First-principles data

orthorhombic InS (Pnnm), initial symmetry Pnnm / DFT-LDA / atomic volume 22 A^3/atom [lab value: volume = 23.29 Å³/atom (diffraction)]
FeLuNiO4 (R3m) / DFT (PBE) / atomic volume 12 A^3/atom